First-principles data

1. rhombohedral potassium iodate: BLYP volume per atom 21 Å³/atom; vs lab value: KIO3 (P1): volume = 17.76 Å³/atom (diffraction)
2. tetragonal strontium copper oxychloride [#139]: revPBE (remark: it relaxed far from the starting structure) magnetic moment per atom 0.0 Bohr magnetons per atom
3. orthorhombic Ag2NbS8P2 [#62]: SCAN volume per atom 21 Å³/atom; vs lab value: volume = 20.92 Å³/atom (diffraction)
4. fcc calcium: vdW-DF2 B0 17 GPa; vs lab value: bulk modulus = 17.2 GPa